Simulation summary

formula, space group, case, method, remark, result, experiment
tetragonal Fe6GaGe, "P4/mmm, No. 123", -, PBEsol, -, transverse speed of sound in a polycrystal 3.157 km/s; elastic Debye temperature 464.9 K, -
Sc2ZnGa, P4/mmm, -, PBEsol, -, density of states within about 0.2 eV of the Fermi level 0.681 states/eV per atom; mean Fermi velocity 3.420 10⁵ m/s; shear modulus (Hill average) 48.13 GPa; Young's modulus (Hill average) 121.6 GPa; elastic constant C11 174.7 GPa; elastic constant C12 11.14 GPa, -
hexagonal ZrV3B8, "P6/mmm, No. 191", -, PBEsol, -, elastic constant C33 489.8 GPa; elastic constant C44 250.7 GPa; Poisson's ratio (Hill average) 0.160; longitudinal speed of sound in a polycrystal 10.55 km/s; transverse speed of sound in a polycrystal 6.714 km/s; elastic Debye temperature 1088 K, -
inverse Heusler Mn2CoSi, "F-43m, No. 216", -, HSE06, doubtful; without LO-TO splitting, top optical phonon 310 cm⁻¹, -
cubic Ba2ZrMnO6, "Fm-3m, No. 225", -, r2SCAN, not the ground state, largest spin moment on one atom 2.638 μB, -
Rb2ZrClI2Br3, Fmm2, -, mBEEF, -, energy of formation -1.8 eV per atom, -
chalcopyrite AgAlS2, I-42d, -, MS2, -, volume 21 Å³ per atom, volume = 20.80 Å³/atom (diffraction)
tetragonal ZrMoN, "P4/nmm, No. 129", at 8 gigapascals, MACE-MPA-0 (machine-learned potential), without LO-TO splitting, top optical phonon 576 cm⁻¹, -
In2Ga3As4Sb, Cm, -, HSE06, -, energy of formation -0.4 eV per atom, -
orthorhombic Al3BP3Sb, "Amm2, No. 38", -, PBEsol, -, bulk modulus 87 GPa, -
Pd3Se2, R32, -, MACE-MPA-0 (machine-learned potential), -, elastic constant C44 14.14 GPa; Poisson's ratio (Hill average) 0.367; longitudinal speed of sound in a polycrystal 3.317 km/s; transverse speed of sound in a polycrystal 1.520 km/s; elastic Debye temperature 189.7 K, -
Cu3In, Pm-3m, -, r2SCAN+SOC, -, density of states within about 0.2 eV of the Fermi level 0.280 states/eV per atom; mean Fermi velocity 11.57 10⁵ m/s, -
Al2BAs3, P3m1, "+3% biaxial strain in the (0001) plane, other dimensions held", r2SCAN, -, "energy relative to the unstrained cell 20.72 meV/atom; mean in-plane stress, positive in tension 5.225 GPa", -
monoclinic LaYSc2Au4Si4, "C2/m, No. 12", -, PBEsol, without LO-TO splitting, top optical phonon 351 cm⁻¹, -
Cs2Na2Mg4As3P, I4mm, -, r2SCAN, -, volume 29 Å³ per atom, -
tetragonal TiPt6Pd, "P4/mmm, No. 123", at 10 gigapascals, PBEsol, -, volume 14 Å³ per atom, -
tetragonal CaSc2Rh3, "P4/mmm, No. 123", -, PBEsol, -, calculated band gap 0.0 eV, -
tetragonal ZrTi2Ru, "P4mm, No. 99", -, optPBE-vdW, -, density of states within about 0.2 eV of the Fermi level 1.337 states/eV per atom; mean Fermi velocity 2.708 10⁵ m/s, -
rhombohedral InAlO3, "R-3, No. 148", -, PET-OMat-S (machine-learned potential), -, shear modulus (Hill average) 90.64 GPa; Young's modulus (Hill average) 233.3 GPa; elastic constant C11 334.8 GPa; elastic constant C12 140.3 GPa; elastic constant C13 98.68 GPa; elastic constant C33 306.8 GPa, -
monoclinic AlGaTe3, "Cc, No. 9", +2% (100) biaxial strain, PET-OMat-S (machine-learned potential), -, lowest optical phonon at the zone centre (negative if imaginary) 32.77 cm⁻¹, -
epsilon-FeSi-type NiSi, -, -, TM, -, volume 11 Å³ per atom, NiSi (Pnma): volume = 12.15 Å³/atom (diffraction)
tetragonal Sr4Sc4In3Ga, "I4mm, No. 107", +2% axial strain in the [110] direction, optB88-vdW, -, density of states within about 0.4 eV of the Fermi level 0.730 states/eV per atom, -
tetragonal VMoN, "P4/nmm, No. 129", -, r2SCAN+SOC, -, volume 11 Å³ per atom, -
GdOF, P4/nmm, -, r2SCAN, -, largest spin moment on one atom 6.925 μB, -
monoclinic Ti2N2O, "C2/m, No. 12", at the lattice parameters of Hf2N2O, HSE06, without LO-TO splitting, top optical phonon 752 cm⁻¹, -
δ-AuSn, P63/mmc, +1% uniaxial strain along [11-20], PBEsol, "doubtful: the k-mesh, or the interpolation on it, may be too coarse; without LO-TO splitting", top optical phonon 162 cm⁻¹, -
cubic BaSi2, "P4_332, No. 212", +1.5% axial strain in the [001] direction, HSE06, -, volume 25 Å³ per atom, unstrained BaSi2 (P-3m1): volume = 25.20 Å³/atom (diffraction)
SnSi4O9, C2, -, GW (G0W0 from PBEsol), -, calculated smallest direct gap 5.331 eV, -
trigonal In2AlP2As, "P3m1, No. 156", -3% (0001) biaxial strain, HSE06, -, calculated smallest direct gap 1.863 eV, -
monoclinic Mo3SSe4Te, "Cm, No. 8", -2.4% (100) biaxial strain, r2SCAN+D3(BJ), -, volume 20 Å³ per atom, -
Si2N2O, Cmc21, -4.5% biaxial strain in the (010) plane, r2SCAN, -, lowest optical phonon at the zone centre (negative if imaginary) 213.1 cm⁻¹; mean lattice thermal conductivity at 300 K 82.03 W/(m K); mean lattice thermal conductivity at 300 K with a single isotope of each element 83.22 W/(m K), -
tetragonal CsPb2F5, "I4/mmm, No. 139", -0.8% axial strain in the [100] direction, PBEsol, -, lowest optical phonon at the zone centre (negative if imaginary) 46.88 cm⁻¹; mean electronic relative permittivity 3.350; long-wavelength refractive index (mean over directions) 1.830, -